DFT results

In experiments on CaSi (Cmcm), a = 4.59, b = 10.795, c = 3.91 Å (diffraction, on the paper's own axes). In experiments on unstrained CaSi (orthorhombic, Cmcm), the density is 2.39 g/cm³ (298 K). With PBEsol, we obtain for CrB-type CaSi ((001) biaxial strain, ε = +1.6%) an a-axis lattice constant of 4.546 angstrom, a b lattice parameter of 10.82 angstrom, a lattice constant c of 3.837 angstrom, a crystal density of 2.398 g/cm3, an average nearest-neighbor distance ⟨d_NN⟩ of 2.750 angstrom and a shortest bond length from Ca to its first coordination sphere of 3.070 angstrom. Calculations on cubic SiGe7 in No. 215 with PBEsol yield an incompressibility of 71 GPa. Measurements on unstrained TiN (Fm-3m) find a plasma energy of 7 eV. With PBEsol, we obtain for TiN (titanium nitride) (+1.2% [001] uniaxial strain) a DOS within ~0.2 eV of E_F of 0.406 states/eV per atom, a Fermi-surface average of v_F of 7.268 10⁵ m/s, an unscreened plasma energy averaged over polarisation directions of 7.878 eV, an intraband plasma energy for polarisation parallel to the basal plane of 7.911 eV, an intraband plasma energy for polarisation parallel to the c axis of 7.811 eV and a direction-averaged ρλ of 5.945 10⁻¹⁶ Ω m². With PBE, we obtain for MgCd3Te4 in Cm a formation energy from the elements of -0.6 eV/atom. Experiment gives Y2C (R-3m) a volume of 22.71 Å³/atom (diffraction). With PET-OMat-S (machine-learned potential), we obtain for Y2C electride in R-3m a volume of 23 A^3/atom. With WC, we obtain for rock-salt SnAs in No. 225 (external pressure of 4.5 GPa) a DOS within ~0.2 eV of E_F of 0.303 states/eV per atom and a Fermi-surface average of v_F of 15.33 10⁵ m/s. With PBEsol, we obtain for tetragonal TiSiC2 in No. 115 a formation energy from the elements of -0.1 eV/atom. In experiments on BeO (P63mc), the band gap is 10.6 eV. With PBE0, we obtain for wurtzite BeO in P63mc a calculated energy band gap of 10.3 eV. Calculations on ScAlN2 in P4/nmm with PBEsol yield a formation energy from the elements of -1.7 eV/atom. As measured, NbB (Cmcm) has a volume of 11.39 Å³/atom (diffraction). Calculations on CrB-type NbB in Cmcm with PBE yield a volume of 12 A^3/atom. When RuTi (Pm-3m) is measured, the volume is 14.42 Å³/atom (diffraction). Calculations on B2 RuTi in No. 221 with PET-OMAD-S (machine-learned potential) yield a volume of 14 A^3/atom. In experiments on Al3Ta (I4/mmm), the volume is 15.75 Å³/atom (293 K, diffraction). Calculations on D022 Al3Ta with LDA yield a volume of 15 A^3/atom. In experiments on CoSi2 (Fm-3m), the volume is 12.87 Å³/atom (diffraction). Calculations on fluorite-type CoSi2 in No. 225 with PBE yield a volume of 13 A^3/atom. Calculations on Zn3Ga2 in R-3m with PBEsol yield a volume of 16 A^3/atom. Calculations on rhombohedral NbV2B6 (niobium vanadium boride) in No. 166 with WC yield a DOS within ~0.4 eV of E_F of 0.435 states/eV per atom. With PBEsol, we obtain for tetragonal Y-Ti-Sn compound YTiSn in No. 129 an electrical resistivity at 300 K of 61 micro-ohm cm.